Simulation summary

Rh2Sn3Pb (Fmm2); rMS-RPBEl; heat of formation: -0.35 eV/atom
MoSi3C4 (Fmm2), Amm2 order; DFT-PBEsol (remark: doubtful: it relaxed to a cell whose proportions differ from the given one's by over 8%); heat of formation: 0.21 eV/atom
FeGa (Pm-3m); PBEsol+DMFT; maximum long-time d-shell magnetic moment in the paramagnetic phase: 0.737 μB; largest instantaneous d-shell moment m_inst: 1.838 μB; m*/m_band: 1.881
TiPtSe4 (P2/m), P = 1.5 GPa; r2SCAN+rVV10; mean density of states in a window of roughly ±0.2 eV centred on EF: 0.196 states/eV per atom
RbKInSb (P-6m2); SevenNet-l3i5 (machine-learned potential) (remark: without LO-TO splitting); ω_max(Γ): 106 cm^-1
Ta5Fe (Cmmm), spins ferromagnetic; DFT-PBEsol; net magnetic moment μ: 0.02 μB per atom
RhCo6Pt (P-6m2); DFT-PBEsol; calculated bandgap energy: 0.00 eV
SrIn (R-3m), input structure in space group R-3m; DFT-r2SCAN; bulk modulus K: 24 GPa
Cu5InF8 (C2/m); PET-MAD-S 1.6 (machine-learned potential) (remark: doubtful: it relaxed to a cell whose proportions differ from the given one's by over 8%; without LO-TO splitting); ω_max(Γ): 541 cm^-1
Pt2Pd3Si4 (P3m1); PBEsol+SOC; mean density of states in a window of roughly ±0.2 eV centred on EF: 0.404 states/eV per atom
SnHgZn2S4 (I-42m), -1% biaxial strain parallel to (001); DFT-HSE06; unit cell dimension a: 5.647 Å; c-axis lattice parameter: 12.17 Å; mass per unit volume: 4.951 g/cm^3; mean nearest-neighbour distance: 2.447 Å; minimum first-shell coordination distance d_min of Zn: 2.374 Å; d_max from Zn to its first coordination shell: 2.374 Å
RuAsS (P21), on the lattice of RuAsSe; DFT-r2SCAN; calculated bandgap energy: 1.10 eV [lab value: unstrained RuAsS (arsenopyrite type, P21/c): optical gap = 1.2 eV (298 K, approximate, diffuse reflectance)]
MoReS4 (P-6m2), using the MoReSe4 cell parameters; DFT (LDA); mean density of states in a window of roughly ±0.2 eV centred on EF: 0.490 states/eV per atom
beta-WB (Cmcm), +1.2% biaxial strain in the (001) plane; DFT-r2SCAN; V/N: 10.5 Å³ per atom [lab value: unstrained WB (I41/amd): volume = 10.27 Å³/atom (diffraction)]
Si8Ge3C3Sn2 (Pm), P = 4.5 GPa; DFT-r2SCAN; mean density of states in a window of roughly ±0.4 eV centred on EF: 0.099 states/eV per atom
Be3Zn3S4Te2 (P3m1), (0001) in-plane biaxial strain of +1.5%, no out-of-plane cell relaxation; PET-OMat-S (machine-learned potential); energy difference ΔE with respect to the unstrained lattice: 4.210 meV/atom; mean biaxial stress (tension positive): 2.177 GPa
Fe5CoRh2 (I4/mmm), -1.5% biaxial strain parallel to (001); DFT-HSE06; V/N: 12.6 Å³ per atom
PbPtO4 (P2/m); DFT-HSE06 (remark: doubtful); calculated bandgap energy: 1.20 eV
K2Mg2SbBi (Pmma); DD-PBE0; calculated bandgap energy: 1.36 eV
Sb4GaN4As (I-4m2); DFT-r2SCAN; V/N: 18.5 Å³ per atom
CeIrAl4Ga2 (P4/mmm), [110]–[001] shear strain: +4.5%; DFT-HSE06; mean density of states in a window of roughly ±0.2 eV centred on EF: 0.353 states/eV per atom; energy difference ΔE with respect to the unstrained lattice: 8.357 meV/atom; shear stress σs: 3.271 GPa
MgGeIn2O5 (P3m1), using the CdGeIn2O5 cell parameters; TASK; calculated lowest direct bandgap: 2.219 eV
PdInF6 (P-1), uniaxial strain ∥ [100]: +1.2%; PBEsol+DMFT; maximum long-time d-shell magnetic moment in the paramagnetic phase: 0.892 μB; largest instantaneous d-shell moment m_inst: 1.151 μB
BiHfZr2N4 (P2/m); DFT-HSE06; calculated bandgap energy: 0.00 eV
Ga3AlBAs5 (R3m); N12; heat of formation: -0.16 eV/atom
TaMoCo5Ni (P4/mmm); DFT-r2SCAN; V/N: 11.6 Å³ per atom
HfZr2Rh3 (Immm), -1.5% biaxial strain parallel to (001); OFR2; calculated bandgap energy: 0.00 eV
CaLaCo4Ge4 (P4/mmm); DFT-r2SCAN; second-order elastic constant C33: 139.0 GPa; second-order elastic constant C44: 79.74 GPa; Voigt-Reuss-Hill Poisson ratio ν_VRH: 0.243; vL (polycrystal): 5.332 km s⁻¹; S-wave velocity of the polycrystalline material: 3.108 km s⁻¹; elastic Debye temperature θD: 403.2 K
HfCrIr6 (P4/mmm); DFT-r2SCAN; net magnetic moment μ: 0.11 μB per atom
Ba2PtNiO6 (Fm-3m); DFT-PBEsol; heat of formation: -1.50 eV/atom
Pd2Fe2Co3 (R3m); SevenNet-0 (machine-learned potential); Hill-averaged shear modulus GH: 39.93 GPa; Hill-averaged Young's modulus: 110.7 GPa; second-order elastic constant C11: 260.2 GPa; second-order elastic constant C12: 152.4 GPa; second-order elastic constant C13: 92.72 GPa; second-order elastic constant C33: 264.1 GPa
UV2 (Fd-3m); MACE-MPA-0 (machine-learned potential); V/N: 16.3 Å³ per atom